## PbSi₇C₃Ge₅ in R3m, #160, under 8 GPa pressure
PBEsol results
V/N: 16.6 Å3/atom

## Ag₂HgSiS₄ in Pmn2₁, #31
PBEsol results
V/N: 21.7 Å3/atom

## LaTiSbO₆ in P312, #149
r²SCAN results
V/N: 13.6 Å3/atom

## Cr3W in Immm
r²SCAN results
V/N: 12.5 Å3/atom

## UFe₃B₂ in P6/mmm, #191, (0001) in-plane biaxial strain of +1.5%
CHGNet 0.3.0 (machine-learned potential) results
V/N: 10.8 Å3/atom
measured: unstrained UFe3B2 (P6/mmm): volume 11.04 Å³/atom (diffraction)

## CdZn₆Se₇ in R3m, #160, (0001) in-plane biaxial strain of +0.75%
HSE06 results
V/N: 24.2 Å3/atom

## HfMoN₂ in P-6m2, #187, (10-10) in-plane biaxial strain of -0.75%
PBEsol results
V/N: 10.7 Å3/atom

## MgHgCdTe₃ in P3m1, #156
LDA results
V/N: 33.5 Å3/atom